[AM05] tetragonal RuTiSr2O6 (P4/mmm): net magnetic moment = 0.04 μB per atom
[LDA] monoclinic NiPS3 (C2/m), uniaxially strained by +1.2% along [010] (remark: not the ground state): net magnetic moment = 0.00 μB per atom
[r²SCAN] cubic InPd3 (Pm-3m): density of states within about 0.2 eV of the Fermi level = 0.701 states/eV per atom, mean Fermi velocity = 3.842 10⁵ m/s, shear modulus (Hill average) = 42.18 GPa, Young's modulus (Hill average) = 116.3 GPa, energy relative to the I4/mmm (form 1) structure = 31.58 meV/atom, Poisson's ratio (Hill average) = 0.379
[WC] Ge2Sc2S2Te3 (Cm), at 3 GPa: hole mass (harmonic mean over directions) = 0.368 m_e
[r²SCAN] monoclinic Hf2Si2SO7 (Cm): lattice constant a = 9.237 Å, lattice constant b = 6.537 Å, lattice constant c = 6.075 Å, density = 6.398 g/cm³, mean distance to the nearest neighbour = 1.741 Å, β of the conventional cell = 128.0 °
[GGA-PBEsol] monoclinic Zn3Ni3Ge2 (Pm), (001) biaxial strain, ε = +0.5%: lattice constant a = 4.455 Å, lattice constant b = 4.225 Å, lattice constant c = 5.327 Å, density = 8.571 g/cm³, mean distance to the nearest neighbour = 2.505 Å, shortest distance from Ni to its first shell of neighbours = 2.497 Å
[GGA-PBEsol] rhombohedral ReK2Cl3Br3 (R3m), [0001], [1-100] shear strain component = +1.5%: largest spin moment on one atom = 2.324 μB
[RPBE] NaI (Fm-3m): mean electron effective mass = 0.31 electron masses
[MACE-MPA-0 (machine-learned potential)] beta-SrSi2 (I41/amd): volume = 22.7 Å³ per atom [experiment: volume = 22.63 Å³/atom (diffraction)]
[optB88-vdW] Mo2S3Se (Imm2) (remark: doubtful: it includes the strain energy of another functional's geometry): formation energy = -0.98 eV per atom
[PET-MAD-S 1.6 (machine-learned potential)] rhombohedral Ga3Al4As7 (R3m): volume = 22.9 Å³ per atom
[r²SCAN] LiLaV2O7 (I-4m2), +2% uniaxial strain along [110]: lattice constant a = 3.703 Å, lattice constant c = 18.85 Å, density = 4.623 g/cm³, mean distance to the nearest neighbour = 1.906 Å, shortest distance from La to its first shell of neighbours = 2.590 Å, longest distance from La to its first shell of neighbours = 2.668 Å
[PBE+D3(BJ)] HfSSe (P-3m1), P-3m1 order with 38% unlike pairs: energy relative to the P3m1 order with 38% unlike pairs = -2.871 meV/atom
[PW91] rhombohedral AlBiO3, uniaxially strained by -2.4% along [0001]: mean electron effective mass = 0.43 electron masses
[HSE03] Cu2InAlO4 (P-3m1), -1.6% biaxial strain in the (0001) plane: calculated smallest direct gap = 3.037 eV
[rev-vdW-DF2] PbGe5C2 (P3m1), at 1.5 GPa: change in volume = -2.025 %
[GGA-PBEsol] cubic AlAg2Li (Fm-3m): volume = 15.2 Å³ per atom [experiment: volume = 15.74 Å³/atom (diffraction)]
[r²SCAN] tetragonal Ti2HfSr3O9 (P4/mmm), (110) biaxial strain, ε = -1.6%: lattice constant a = 3.984 Å, lattice constant c = 11.70 Å, density = 6.093 g/cm³, mean distance to the nearest neighbour = 2.111 Å, shortest distance from Ti to its first shell of neighbours = 1.895 Å, longest distance from Ti to its first shell of neighbours = 1.992 Å
[PET-MAD-S 1.6 (machine-learned potential)] orthorhombic WIrO5 (Amm2): bulk modulus = 209 GPa
[GGA-PBE] hexagonal Au2Sr (P6/mmm), (0001) biaxial strain, ε = -1%: density of states within about 0.2 eV of the Fermi level = 0.331 states/eV per atom, mean Fermi velocity = 7.986 10⁵ m/s, energy relative to the unstrained cell = 2.453 meV/atom, mean in-plane stress, positive in tension = -1.382 GPa
[GGA-PBE] chalcopyrite SnMgAs2 (I-42d): mean electron effective mass = 0.06 electron masses
[r²SCAN] tetragonal Ni5PdFeMn (P4/mmm): largest spin moment on one atom = 3.804 μB
[GGA-PBE] TiWO4 (Pc): density = 7.952 g/cm³, mean distance to the nearest neighbour = 2.014 Å, lattice constant a = 4.956 Å, lattice constant b = 4.911 Å, lattice constant c = 5.200 Å, β of the conventional cell = 102.6 °
[GGA-PBEsol] rhombohedral ordered W0.8Mo0.2 (R-3m): density of states within about 0.2 eV of the Fermi level = 0.491 states/eV per atom, Drude plasma energy (mean over directions) = 7.715 eV, Drude plasma energy (in the basal plane) = 7.698 eV, Drude plasma energy (along c) = 7.750 eV, resistivity times mean free path, ρλ (mean over directions) = 7.791 10⁻¹⁶ Ω m², resistivity times mean free path, ρλ (in the basal plane) = 7.812 10⁻¹⁶ Ω m²
[r²SCAN] CdCo5O6 (P3m1), at 8 GPa: calculated band gap = 0.00 eV
[r²SCAN] rhombohedral GaBSb2 (R3m): density = 5.756 g/cm³, mean distance to the nearest neighbour = 2.388 Å, lattice constant a = 4.021 Å, lattice constant c = 20.03 Å, mean distance from the Ga site to its 4 nearest neighbours = 2.569 Å
[GGA-PBE] trigonal Cd3SSeTe (P3m1): density = 5.216 g/cm³, mean distance to the nearest neighbour = 2.659 Å, lattice constant a = 4.417 Å, lattice constant c = 10.85 Å, mean distance from the Cd site to its 4 nearest neighbours = 2.712 Å
[LDA] tetragonal Cd2Ni3Co3C2 (P4mm), (110) biaxial strain, ε = +1.5% (remark: doubtful): energy relative to the unstrained cell = 5.827 meV/atom, mean in-plane stress, positive in tension = 5.603 GPa
[GLLB-SC] rutile SnO2 (P42/mnm), (001) biaxial strain, ε = -2%: calculated smallest direct gap = 2.823 eV [experiment: unstrained SnO2 (rutile, P42/mnm): band gap = 3.8 eV (powder, UV-vis-NIR diffuse reflectance)]
[GGA-PBEsol] CuAu-ordered Ga2PAs (P-4m2), -2% biaxial strain in the (001) plane: volume = 20.8 Å³ per atom
[r²SCAN] tetragonal InH2F (P4/mmm), uniaxially strained by +1.5% along [001]: volume = 15.3 Å³ per atom
[GGA-PBE] tetragonal Al5Co (P4/mmm): lowest optical phonon at the zone centre (negative if imaginary) = 71.46 cm⁻¹